Calculated properties

compound  space group  system  method  remark  maximum zone-center phonon frequency (no LO-TO splitting) [1/cm]  experimental value
GaBNP  P3m1  at 15 GPa  DFT (PBEsol)  without LO-TO splitting  980  -
anti-CdI2-type dititanium monoxide  -  -1.5% biaxial strain in the (0001) plane  DFT (PBE)  without LO-TO splitting  489  -
WC-type tungsten mononitride  -  -  DFT (PBEsol)  without LO-TO splitting  483  -
CdI2-type platinum(IV) selenide  -  -  DFT-LDA  without LO-TO splitting  220  -
Au$_2$AgSn  No. 38  -  MACE-MPA-0 (machine-learned potential)  without LO-TO splitting  124  -
2H-copper scandium oxide  No. 194  -  MACE-MPA-0 (machine-learned potential)  without LO-TO splitting  720  -
Mg$_4$SnSiO$_8$  No. 216  +3% biaxial strain in the (001) plane  DFT (PBE)  without LO-TO splitting  726  -
antifluorite dilithium telluride  No. 225  -  DFT (PBEsol)  without LO-TO splitting  307  -
BiVC2  R3m  -  PET-OMat-S+D3(BJ) (machine-learned potential)  without LO-TO splitting  748  -
ordered Si$_{0.5}$Ge$_{0.5}$  No. 156  +1.6% biaxial strain in the (0001) plane, other dimensions held  GFN1-xTB (tight binding)  without LO-TO splitting  403  Si0.5Ge0.5 (diamond-type random alloy, Fd-3m): highest zone-centre phonon = 490 cm⁻¹ (film, 300 K, Raman scattering)
Ba$_2$SbI  No. 123  +2.4% biaxial strain in the (001) plane  revPBE+D3(BJ)  without LO-TO splitting  119  -
GeSiC2  P-4m2  -2.25% biaxial strain in the (001) plane, other dimensions held  DFT (PBE)  without LO-TO splitting  810  -
scandium(III) iodide  No. 162  -  PBE+D3(BJ)  without LO-TO splitting  253  -
indium monoarsenide  No. 205  -  DFT (PBEsol)  without LO-TO splitting  214  InAs (F-43m): highest zone-centre phonon = 215 cm⁻¹ (polycrystal, far-infrared reflectivity)
Ga3AlAs4  P3m1  -  DFT (PBEsol)  without LO-TO splitting  364  -
β-cobalt monoaluminide  -  -1% uniaxial strain along [111]  MACE-MPA-0 (machine-learned potential)  without LO-TO splitting  307  -
ZrSi$_5$N$_8$  No. 82  -  GFN1-xTB (tight binding)  without LO-TO splitting  839  -
lead zirconate titanate 50/50  No. 38  -  MACE-MPA-0 (machine-learned potential)  without LO-TO splitting  682  -
Sc$_4$Ga$_3$PN$_8$  No. 6  -  PET-OMAD-S (machine-learned potential)  without LO-TO splitting  736  -
Li$_2$AgSb  No. 225  -  DFT-LDA  doubtful: differences from other cells or methods may come from unequal k-meshes, smearings or other settings; without LO-TO splitting  333  -
ordered In$_{0.25}$Ga$_{0.75}$N  No. 115  +2.4% biaxial strain in the (001) plane, other dimensions held  SevenNet-l3i5 (machine-learned potential)  without LO-TO splitting  601  -
PtInGa  No. 216  -  DFT-LDA  without LO-TO splitting  170  -
InTaCl8  P2  -  PBE+D3(BJ)  without LO-TO splitting  401  -
CdI2-type hafnium(IV) selenide  -  -2% biaxial strain in the (0001) plane  PET-MAD-S 1.6+D3(BJ) (machine-learned potential)  without LO-TO splitting  241  -
w-boron nitride  -  +2% biaxial strain in the (0001) plane  DFT-LDA  without LO-TO splitting  1110  unstrained BN (hexagonal, AA' stacking, P63/mmc): highest zone-centre phonon = 1366 cm⁻¹ (Raman spectroscopy)
ordered W$_{0.5}$Mo$_{0.5}$N  No. 187  +2% biaxial strain in the (0001) plane  PET-MAD-S 1.6 (machine-learned potential)  without LO-TO splitting  516  -
Zn2AsBr  R3m  -  PET-OMat-S (machine-learned potential)  doubtful: it relaxed to a cell whose proportions differ from the given one's by over 8%; without LO-TO splitting  258  -
W2MoSi6  C222  +1% biaxial strain in the (001) plane  DFT (PBEsol)  without LO-TO splitting  421  -
galena (lead monosulfide)  -  -1% biaxial strain in the (001) plane  DFT-LDA  without LO-TO splitting  80  unstrained PbS (Fm-3m): highest zone-centre phonon = 65 cm⁻¹ (at 300 K)
ordered In$_{0.5}$Ga$_{0.5}$S  No. 187  on the lattice of InGaSe2  DFT-LDA  without LO-TO splitting  308  -
ScZnAlO$_4$  No. 160  -2% biaxial strain in the (0001) plane  rigid-ion Morse (force field)  without LO-TO splitting  817  -
elemental silicon-II  -  -  RPBE  without LO-TO splitting  324  Si (diamond, Fd-3m): highest zone-centre phonon = 15.56 THz (Raman spectroscopy)